DFT results

We ran HSE06+D3 on C7H5NO5 in No. 2 (-1.6% isotropic strain within the (100) plane) and found that its lattice parameter along the a axis is 5.179 Å, its b lattice parameter is 8.655 Å, its c-axis length is 9.146 Å, its ρ is 1.728 g/cm³, its ⟨dNN⟩ is 1.151 Å and its minimum first-shell distance around C is 1.078 Å. In the lab, C7H5NO5 (P-1) shows a = 5.125, b = 8.776, c = 9.267 Å (single crystal, 120 K, single-crystal diffraction, on the paper's own axes).
When Ba5SrTi4O14 in No. 38 (uniaxial [001] strain of -0.5%) is calculated with r²SCAN, the lattice parameter along the a axis is 5.654 Å, the b lattice parameter is 5.654 Å, the c-axis length is 21.06 Å, the ρ is 5.868 g/cm³, the ⟨dNN⟩ is 2.160 Å and the minimum first-shell distance around Sr is 2.639 Å.
We ran GGA-PBEsol on VAu2 in No. 63 and found that its lattice parameter along the a axis is 8.417 Å, its b lattice parameter is 4.779 Å, its c-axis length is 4.778 Å, its ρ is 15.37 g/cm³, its ⟨dNN⟩ is 2.748 Å and its minimum first-shell distance around Au is 2.745 Å. Experiment gives VAu2 (Cmcm) a = 8.482, b = 4.81, c = 4.684 Å (diffraction, on the paper's own axes).
We ran r2SCAN+D3(BJ) on Cr2S3Se in No. 156 and found that its lattice parameter along the a axis is 3.074 Å, its c-axis length is 12.37 Å, its ρ is 4.580 g/cm³ and its ⟨dNN⟩ is 2.301 Å.
We ran r²SCAN on Sc6HfZrO2 in No. 8 and found that its lattice parameter along the a axis is 10.31 Å, its b lattice parameter is 6.465 Å, its c-axis length is 5.713 Å, its ρ is 4.983 g/cm³, its ⟨dNN⟩ is 2.310 Å and its conventional-cell β is 90.02 °.
We ran r²SCAN on NiAuCu2In8 in No. 139 (remark: doubtful: the k-mesh, or the interpolation on it, may be too coarse) and found that its lattice parameter along the a axis is 6.386 Å and its c-axis length is 12.43 Å.
We ran r²SCAN on Ba3FeSb2O6 in No. 164 and found that its lattice parameter along the a axis is 5.835 Å, its c-axis length is 6.950 Å, its ρ is 6.542 g/cm³ and its ⟨dNN⟩ is 2.236 Å.
When V15Fe in No. 65 (pressure: 16 GPa) is calculated with r²SCAN, the lattice parameter along the a axis is 5.790 Å, the b lattice parameter is 8.186 Å, the c-axis length is 8.197 Å, the ρ is 7.009 g/cm³, the ⟨dNN⟩ is 2.486 Å and the minimum first-shell distance around V is 2.453 Å.
We ran r2SCAN+D3(BJ) on WMoSSe2Te in No. 156 and found that its lattice parameter along the a axis is 3.321 Å, its c-axis length is 26.30 Å, its ρ is 7.897 g/cm³, its ⟨dNN⟩ is 2.549 Å, its minimum first-shell distance around Se is 2.530 Å and its largest Se–ligand distance in the first coordination shell is 2.535 Å.
When IrRhZnGa in No. 216 is calculated with GGA-PBEsol, the lattice parameter along the a axis is 5.982 Å, the ρ is 13.35 g/cm³ and the ⟨dNN⟩ is 2.590 Å.
When C4H12Cl2CoN20 in No. 104 is calculated with r²SCAN, the lattice parameter along the a axis is 9.471 Å, the c-axis length is 8.731 Å, the ρ is 1.993 g/cm³, the ⟨dNN⟩ is 1.228 Å, the minimum first-shell distance around H is 1.012 Å and the largest H–ligand distance in the first coordination shell is 1.024 Å. As measured, C4H12Cl2CoN20 (P4nc) has a = 9.739, c = 8.414 Å (153 K, diffraction).
We ran r²SCAN on CaAuGa in No. 62 and found that its lattice parameter along the a axis is 7.307 Å, its b lattice parameter is 4.544 Å, its c-axis length is 7.673 Å, its ρ is 7.997 g/cm³, its ⟨dNN⟩ is 2.786 Å and its minimum first-shell distance around Ca is 3.085 Å. Experimentally, it has a = 7.282, b = 4.542, c = 7.733 Å (X-ray diffraction, on the paper's own axes).
We ran GGA-PBEsol on CoPt3 in No. 139 and found that its lattice parameter along the a axis is 3.821 Å, its c-axis length is 7.696 Å, its ρ is 19.04 g/cm³ and its ⟨dNN⟩ is 2.702 Å.
We ran r²SCAN on Sr4Ag3Sn in Pmm2 (+2% biaxial strain in the (001) plane) and found that its lattice parameter along the a axis is 4.613 Å, its b lattice parameter is 4.930 Å, its c-axis length is 11.76 Å, its ρ is 4.922 g/cm³, its ⟨dNN⟩ is 3.136 Å and its minimum first-shell distance around Sn is 2.956 Å.
When AlGaSe2 in No. 8 is calculated with HSE06+D3, the lattice parameter along the a axis is 6.519 Å, the b lattice parameter is 11.29 Å, the c-axis length is 8.529 Å, the ρ is 4.181 g/cm³, the ⟨dNN⟩ is 2.436 Å and the conventional-cell β is 104.8 °.
When Mn6BGe2 in No. 189 (uniaxial [11-20] strain of +1%) is calculated with r²SCAN, the lattice parameter along the a axis is 6.485 Å, the c-axis length is 3.161 Å, the ρ is 6.968 g/cm³, the ⟨dNN⟩ is 2.384 Å, the minimum first-shell distance around B is 2.196 Å and the largest B–ligand distance in the first coordination shell is 2.197 Å.